Computed values

Experimentally, C2N2Se (Pbca) at ambient pressure has a volume of 18.94 Å³/atom (200 K, diffraction). With MACE-MPA-0+D3(BJ) (machine-learned potential), we obtain for C2N2Se (Cmce) (at 2 GPa) (remark: doubtful: it relaxed to a cell whose proportions differ from the given one's by over 8%) a volume of 19 Å³/atom.

Calculations on LuSc3Ru6Ni2 (R3m) with SOGGA11 yield a volume of 16 Å³/atom.

Calculations on InAl5Sb6 (Pm) (-0.5% biaxial strain in the (001) plane) with PET-OMAD-S (machine-learned potential) yield a volume of 30 Å³/atom.

With DFT-r2SCAN, we obtain for Nb2RuCu3 (P63/mmc) a volume of 14 Å³/atom.